SCAN predicts that CuSiO$_{3}$·H$_{2}$O (R$\bar{3}$) has a bulk modulus of 101 GPa. HSEsol gives Sn$_{5}$Cu$_{6}$ (C2/c) a bulk modulus of 96 GPa. Experimentally, Sn5Cu6 (C2/c) has a bulk modulus of 84.4 GPa (ultrasonic pulse-echo). B3LYP gives cubanite (CuFe2S3) (Pnma) a bulk modulus of 59 GPa. In experiments on it, the bulk modulus is 64 GPa (orthorhombic cubanite, powder, 300 K, XRD volume compression). PBE+D3, Reuss's bound, as under hydrostatic pressure gives MnBaF$_{4}$ (Cmc2$_{1}$) a bulk modulus of 51 GPa. GGA-PBE gives galenobismutite (Bi$_{2}$PbS$_{4}$) (remark: it relaxed far from the starting structure) a bulk modulus of 32 GPa. Measurements on Bi2PbS4 (Pnma) find a bulk modulus of 51 GPa (galenobismutite, single crystal, third-order Birch-Murnaghan fit to 20.9 GPa, X-ray diffraction under pressure). GGA-PBE predicts that Ta2AlC MAX phase (P63/mmc) has a bulk modulus of 195 GPa. Measurements on Ta2AlC (P63/mmc) find a bulk modulus of 251 GPa (MAX phase). B3LYP, Reuss's bound, as under hydrostatic pressure predicts that BaV2O6·H2O (P212121) (remark: it relaxed far from the starting structure) has a bulk modulus of 16 GPa. r2SCAN+rVV10, Reuss's bound, as under hydrostatic pressure predicts that α-PbAlO$_{4}$B has a bulk modulus of 84 GPa. revPBE predicts that fluorapatite (Ca$_{5}$P$_{3}$O$_{12}$F) has a bulk modulus of 70 GPa. Experiment gives it a bulk modulus of 98 GPa (fluorapatite). MS2, Reuss's bound, as under hydrostatic pressure predicts that ferroelectric NaNO$_{2}$ has a bulk modulus of 28 GPa. In experiments on NaNO2 (Imm2), the bulk modulus is 21.9 GPa (single crystal, X-ray diffraction in a diamond anvil cell). revPBE gives Al$_{2}$Ca$_{3}$Si$_{3}$O$_{12}$ garnet a bulk modulus of 143 GPa. When Al2Ca3Si3O12 (Ia-3d) is measured, the bulk modulus is 170 GPa (298 K, adiabatic). PBE0 predicts that CoPt3 (Pm-3m) has a bulk modulus of 225 GPa.